DFT results

NiAuSn₈ (C222), uniaxial strain ∥ [001]: +3% / DFT-PBE / lattice parameter a 6.484 angstrom / b lattice parameter 11.56 angstrom / c-axis lattice parameter 6.755 angstrom / crystallographic density D_x 7.904 g/cc / average nearest-neighbor distance 2.771 angstrom / d_min(Au–first shell) 2.941 angstrom
Ru₁₁Pt (Pmm2) / DFT-PBE / lattice parameter a 2.726 angstrom / b lattice parameter 12.95 angstrom / c-axis lattice parameter 4.726 angstrom / crystallographic density D_x 13.01 g/cc / average nearest-neighbor distance 2.644 angstrom
LiFeP (P4/nmm), +3% uniaxial strain along [001] / DFT-r2SCAN / lattice parameter a 3.655 angstrom / c-axis lattice parameter 6.018 angstrom / crystallographic density D_x 3.872 g/cc / average nearest-neighbor distance 2.370 angstrom / d_min(Li–first shell) 2.726 angstrom / distance from lithium to the furthest atom in its first coordination sphere 2.767 angstrom [experiment: unstrained LiFeP (P4/nmm): a = 3.696 Å (single crystal)]
MnBi₂Te₄ (R-3m), (0001) biaxial strain, ε = +3% / rev-vdW-DF2 / lattice parameter a 4.448 angstrom / c-axis lattice parameter 39.66 angstrom / crystallographic density D_x 7.210 g/cc / average nearest-neighbor distance 3.027 angstrom / d_min(Bi–first shell) 3.081 angstrom / distance from bismuth to the furthest atom in its first coordination sphere 3.317 angstrom [experiment: unstrained MnBi2Te4 (R-3m): a = 4.334, c = 40.931 Å (room-temperature powder XRD)]
Al₆WO₁₂ (R-3) / DFT-PBEsol / lattice parameter a 8.623 angstrom / c-axis lattice parameter 8.056 angstrom / crystallographic density D_x 5.163 g/cc / average nearest-neighbor distance 1.871 angstrom
delafossite PdCoO₂ (R-3m) / DFT-PBEsol / lattice parameter a 2.813 angstrom / c-axis lattice parameter 17.63 angstrom / crystallographic density D_x 8.133 g/cc / average nearest-neighbor distance 1.909 angstrom [experiment: a = 2.83, c = 17.73 Å (3R delafossite, 300 K)]
NiPd (P4/mmm), P4/mmm atomic arrangement with 22% mixed pairs / DFT-PBEsol / lattice parameter a 2.654 angstrom / c-axis lattice parameter 10.69 angstrom / crystallographic density D_x 10.93 g/cc / average nearest-neighbor distance 2.513 angstrom
TiAlAs (Fdd2), (001) biaxial strain, ε = +1.2% / DFT-r2SCAN / lattice parameter a 5.083 angstrom / b lattice parameter 8.935 angstrom / c-axis lattice parameter 8.470 angstrom / crystallographic density D_x 5.172 g/cc / average nearest-neighbor distance 2.659 angstrom / d_min(Ti–first shell) 2.656 angstrom